(H6IO6)(HSO4) (P-1): calculated and measured properties

Volume
- calculated, r²SCAN+rVV10: 9.8 Å³/atom
- lab: 10.36 Å³/atom (diffraction)